First-principles data

We ran HSE06 on Rb2TaMnF6 [Fm-3m] (remark: doubtful: a reported test of magnetic order or of stability may not show what is said of it) and found that its net moment is 0.20 μB/atom.
We ran LDA on HfGeTe [P4/nmm] and found that its volume is 20.3 Å³/atom. Experimentally, HfGeTe (P4/nmm) has a volume of 21.22 Å³/atom (diffraction).
When CaCdZn2Te4 [R3m] is calculated with r2SCAN, the energy of formation is -0.77 eV/atom.
We ran r2SCAN on MoPt3 [P4/mmm] and found that its elastic Debye temperature is 326.8 K.